Pb2GeSi5 (space group Cm) was studied in PET-MAD-S 1.6 (machine-learned potential) (remark: without LO-TO splitting), where its highest phonon wavenumber at q = 0 (without LO–TO splitting) equals 443 cm⁻¹.
Within rev-vdW-DF2, ScGe2InTe5 (space group P3m1) (at 1 GPa) is found to have a volume per atom of 28 Å³/atom.
Within PET-MAD-S 1.6 (machine-learned potential), ScInN2 (space group R-3m) is found to have a volume per atom of 12 Å³/atom.
Within SevenNet-l3i5 (machine-learned potential), Zr3Ge3N8 (space group R3) (remark: doubtful: it relaxed to a cell whose proportions differ from the given one's by over 8%) is found to have a min. optical phonon freq. at Γ (imag. as negative) of 99.94 cm⁻¹.
Within SevenNet-0 (machine-learned potential), rhombohedral BiFeO3 (-1.2% equibiaxial strain in (0001)) is found to have a volume per atom of 13 Å³/atom. When unstrained BiFeO3 (R3c) is measured, the volume is 12.47 Å³/atom (295 K, diffraction).
Within CHGNet 0.3.0 (machine-learned potential), Zr3WO8 (zirconium tungsten oxide) (space group P1) is found to have an arithmetic mean of the Voigt and Reuss shear moduli of 45.54 GPa, a VRH Young's modulus of 125.1 GPa, a Poisson's ratio (Voigt–Reuss–Hill average) of 0.373, a polycrystalline longitudinal sound velocity of 5.845 km/s, a vt (polycrystal) of 2.626 km/s and a θD from elastic constants of 382.4 K.
intermetallic BaAg4La (space group F-43m) (same cell size and shape as BaMg4La) was studied in DFT (PBEsol), where its average DOS within approximately ±0.2 eV of the Fermi level equals 0.894 states/eV per atom.
Nb2Se8I (space group I422) was studied in PET-OMat-S (machine-learned potential), where its E_form equals -0.6 eV per atom.
Within SevenNet-0+D3(BJ) (machine-learned potential), CsRbSn2Cl6 (cesium rubidium tin chloride) (space group P4/mmm) (under 4 GPa pressure) is found to have a volume per atom of 30 Å³/atom.
A sheet of SnMgO2 (-2% biaxial strain in its plane) was studied in r2SCAN meta-GGA, where its E_vac − E_VBM equals 5.5 eV.
WSiC2 (space group P3m1) (uniaxial strain ε = -1% along [11-20]) was studied in DFT (PBEsol), where its avg. transverse strain εT equals 0.227 %.
Within rigid-ion Morse (force field), Li2O (space group Fm-3m) (+2% biaxial strain in the (111) plane) is found to have a strain energy per atom of 4.578 meV per atom and a half-trace of the in-plane stress tensor (compression negative) of 4.304 GPa.
YSc2Ga2N5 (yttrium scandium gallium nitride) (space group Imm2) was studied in PBE0, where its calculated Eg (direct) equals 2.804 eV.
TiWO5 (titanium tungsten oxide) (space group Amm2) was studied in DFT-LDA, where its average DOS within approximately ±0.2 eV of the Fermi level equals 0.092 states/eV per atom.
ordered Zr0.5Hf0.5S2 (space group Pmmn) was studied in DFT-LDA (remark: without LO-TO splitting), where its highest phonon wavenumber at q = 0 (without LO–TO splitting) equals 381 cm⁻¹.
Within r2SCAN meta-GGA, Sn2PbSi (tin lead silicide) (space group P21/m) (same cell size and shape as Sn2GeSi) is found to have an average DOS within approximately ±0.2 eV of the Fermi level of 0.348 states/eV per atom.
Within DFT (PBEsol), TaB2 (tantalum boride) (space group P63/mmc) is found to have a bulk modulus K of 297 GPa. Measurements on TaB2 (AlB2-type hexagonal, P6/mmm) find a bulk modulus of 336.3 GPa (powder, equation of state from high-pressure X-ray diffraction).
Within DFT (PBEsol), α-cristobalite-like CO2 is found to have a theoretical density of 3.219 g/cm^3, a mean nearest-neighbour distance of 1.374 Å, a cell parameter a of 4.029 Å, a c-axis lattice parameter of 5.596 Å and a shortest distance between carbon and a neighbouring atom of 1.374 Å. In experiments on CO2 (cubic, Pa-3), the density is 1.56 g/cm³ (194 K).
YGaN2 (space group I41/amd) was studied in DFT (PBE), where its volume per atom equals 13 Å³/atom.
Within DFT (PBE), intermetallic ErTi3Ni4 (space group P4/mmm) is found to have an E_form of -0.3 eV per atom.
W3Mo5N8 (space group Cm) was studied in PET-OMat-S (machine-learned potential) (remark: without LO-TO splitting), where its highest phonon wavenumber at q = 0 (without LO–TO splitting) equals 597 cm⁻¹.
Ca2ZrTiO6 (calcium zirconium titanium oxide) (space group Amm2) was studied in DFT (PBE), where its theoretical density equals 3.763 g/cm^3, its mean nearest-neighbour distance equals 2.004 Å, its cell parameter a equals 3.869 Å, its lattice parameter b equals 7.765 Å, its c-axis lattice parameter equals 9.260 Å and its Ca-site bond length averaged over the 12 nearest neighbours equals 2.861 Å.
Within vdW-DF-cx, GePb4C (space group P3m1) is found to have a volume per atom of 27 Å³/atom.
Within DFT (PBEsol), intermetallic NbMoRuCo (space group Pmmm) is found to have an average DOS within approximately ±0.2 eV of the Fermi level of 1.096 states/eV per atom and a Fermi-surface average of vF of 4.315 10⁵ m/s.